B2AsSb (P3m1), -2.4% biaxial strain in the (0001) plane, other dimensions held
functional: HSE06@PBE
computed E_gap: 1.12 eV

TaNbO5 (Pmc2_1), (010)-plane biaxial strain: +3%, cell clamped out of plane
functional: GGA-PBE
computed E_gap: 2.47 eV

HfGeTi2O8 (Pmm2), (001) plane strained biaxially by -1%
functional: r2SCAN+rVV10
computed E_gap: 3.05 eV

Fe3Co (R-3m), [11-20] axis strained uniaxially by +1%
functional: GGA-PBE
computed E_gap: 0.00 eV

SrFe2ZrO6 (R32)
functional: HSEsol
computed E_gap: 3.61 eV

corundum-type In2O3, (0001)-plane biaxial strain: -2.4%, cell clamped out of plane
functional: HSE06@PBE
computed E_gap: 2.97 eV
experiment: unstrained In2O3 (corundum type, R-3c): band gap = 3.0 eV (approximate)

AlRhCo2 (P2/m), on the lattice of IrRhCo2
functional: GGA-PBEsol
computed E_gap: 0.00 eV

zincblende AlSb, uniaxial ε_[111] = -3%, ε⊥ = 0
functional: HSE06@PBE
computed E_gap: 1.47 eV
experiment: unstrained AlSb (F-43m): band gap = 1.6 eV

GaAl2PAs2 (P3m1), [0001] axis strained uniaxially by -0.75%
functional: HSE06@PBE
computed E_gap: 2.02 eV

GaBP2 (R3m), with the lattice vectors of AlBP2
functional: LDA
computed E_gap: 0.22 eV

ScB3N4 (Pmm2), with the lattice vectors of AlB3N4
functional: vdW-DF-cx
computed E_gap: 0.00 eV

defect chalcopyrite CdGa2S4 (I-4)
functional: GGA-PBE
computed E_gap: 2.38 eV
experiment: band gap = 3.44 eV (single crystal, photoelectric measurements)

Cu3In (P-3m1), at 6 GPa
functional: WC
computed E_gap: 0.00 eV

WSSe (P-3m1), [11-20] axis strained uniaxially by +0.75%
functional: GW (G0W0@PBE)
computed E_gap: 1.12 eV
experiment: WSSe (P3m1): optical gap = 1.9 eV (film, 1 layer, 0 K, photoluminescence)

ordered Ge0.5Si0.5ZrO4 (Imm2)
functional: GGA-PBE
computed E_gap: 2.00 eV

InAl2AsSb2 (I-4m2)
functional: LDA
computed E_gap: 0.37 eV

Li2ThN2 (P-3), under an applied pressure of 6 GPa
functional: HSEsol
computed E_gap: 3.16 eV

Co3InSnS2 (R-3m), -1.5% biaxial strain in the (11-20) plane
functional: HSE06
remark: doubtful: the step to a band edge, which was taken from another method's bands, may not hold here
computed E_gap: 0.75 eV

BiSbO4 (P-4m2), under an applied pressure of 8 GPa
functional: GGA-PBE
computed E_gap: 0.00 eV

HfPtS4 (P2/m)
functional: TPSS
computed E_gap: 0.71 eV

CoFe (Pm-3m), [111] axis strained uniaxially by +2%
functional: RPBE
computed E_gap: 0.00 eV
experiment: unstrained CoFe (phase not stated): band gap = 0 eV (metallic, no gap)

Pb6SSe2Te3 (C2/m)
functional: PBE0@PBE
computed E_gap: 1.55 eV

Al6P5As (P-4m2), under an applied pressure of 4 GPa
functional: PBE+D3(BJ)
computed E_gap: 1.29 eV

Ni4TiSi3 (R3)
functional: r²SCAN
computed E_gap: 0.00 eV

hexagonal GaTe
functional: PBE+D3(BJ)
computed E_gap: 0.00 eV
experiment: GaTe (P63/mmc): smallest direct gap = 1.45 eV (film, optical transmission)

ordered Ga0.5Al0.5As0.5Sb0.5 (R3m)
functional: GGA-PBE
computed E_gap: 0.23 eV

CoCuIn3 (P3m1)
functional: r²SCAN
computed E_gap: 0.00 eV

Zr2Ir (I4/mcm), (001) plane strained biaxially by -0.5%
functional: LDA
computed E_gap: 0.00 eV
experiment: unstrained Zr2Ir (I4/mcm): band gap = 0 eV (a metal, no gap)

CrBr2 (P-1), (001) plane strained biaxially by -0.5%
functional: LDA
remark: doubtful: the k-points may have missed a band edge, or a crossing of bands
computed E_gap: 0.19 eV

TaNbAsP (Imm2), -1% biaxial strain in the (001) plane
functional: GGA-PBE
computed E_gap: 0.00 eV

SnSSe (P-3m1)
functional: LDA
computed E_gap: 0.43 eV
experiment: SnSSe (alloy, P-3m1): band gap = 1.59 eV (nanostructure, diffuse reflectance)

B8N6PAs (Pmm2)
functional: PBE+D3
remark: doubtful: the gap is so narrow that the bands may be crossed or inverted
computed E_gap: 0.06 eV